GeSi2 (space group P-4m2); DD-RSH-CAM; calculated largest energy gap near the Fermi level 0.928 eV; calculated energy gap between occupied and unoccupied states 0.928 eV
Hg4SSe2Te (space group P1), Zn substituting for Hg (next to 1 S, 1 Se and 2 Te), 1 in 16; HISS; calculated largest energy gap near the Fermi level 0.346 eV; calculated energy gap between occupied and unoccupied states 0.346 eV
MgCN2 (space group R-3m), Cr substituting for Mg, 1 in 16; HSE06+SOC (remark: doubtful); calculated largest energy gap near the Fermi level 2.383 eV
RbSb (space group P2_12_12_1), substitutional lead impurity at the antimony site (7-fold site), 1/16 substitution; DFT-r2SCAN; calculated largest energy gap near the Fermi level 0.337 eV; calculated energy gap between occupied and unoccupied states 0.337 eV [measured: undoped RbSb (P212121): band gap 0.88 eV]
GaAlSb2 (space group P-4m2), Hg substituting for Ga (site 1 of 2), 1 in 6; DFT-HSE06; calculated largest energy gap near the Fermi level 0.926 eV; calculated energy gap between occupied and unoccupied states 0.000 eV
Bi3Sb9Se10Cl2Te6 (space group P1), two solute atoms far from each other; OFR2; calculated largest energy gap near the Fermi level 0.398 eV; calculated energy gap between occupied and unoccupied states 0.000 eV
Y3ScO6 (space group R-3), substitutional sulfur impurity at the oxygen site (site 2 of 2), 1/24 substitution; evGW0@r2SCAN; calculated largest energy gap near the Fermi level 6.062 eV; calculated energy gap between occupied and unoccupied states 6.062 eV
melilite-type Sr2MnGe2O7; DFT-r2SCAN; calculated largest energy gap near the Fermi level 1.612 eV; calculated energy gap between occupied and unoccupied states 1.612 eV [measured: band gap 3.5 eV (powder, diffuse reflectance)]
CaB2C2 (space group I4/mcm); DFT-HSE06; calculated largest energy gap near the Fermi level 1.002 eV; calculated energy gap between occupied and unoccupied states 1.002 eV
MoPO4 (space group Cmcm), neutral molybdenum interstitial, 48-atom simulation cell; DFT-HSE06 (remark: not the ground state; doubtful); calculated largest energy gap near the Fermi level 0.709 eV; calculated energy gap between occupied and unoccupied states 0.553 eV; cell spin magnetic moment 18 μ_B; maximum atom-resolved spin moment 2.601 μ_B
CaAl2Se4 (space group Cccm), substitutional zinc impurity at the aluminum site, 1/12 substitution; DFT-r2SCAN; calculated largest energy gap near the Fermi level 3.313 eV; calculated energy gap between occupied and unoccupied states 0.000 eV
rhombohedral double perovskite Ba2BiSbO6, substitutional zinc impurity at the bismuth site, 1/4 substitution; DFT-PBEsol; calculated largest energy gap near the Fermi level 1.747 eV; calculated energy gap between occupied and unoccupied states 0.000 eV